Calculations on Pd5Cd4Si (P4/mmm) (wavelength: 633, thickness: 10) with PBEsol yield a minimum plasma frequency over polarization directions of 5.59 eV, a reflectivity at 633 nm of 64 %, a Q_LSP (−ε′/ε″) at 633 nm of 0.79, a lightness L* of 80, a CIELAB red–green component of 3 and a colour coordinate b* of 11.
Measurements on CdGeO3 (C2/c) find a volume of 13.41 Å³/atom (diffraction). Calculations on CdGeO3 ilmenite (R-3) with r2SCAN yield a V/N of 11 Å³/atom.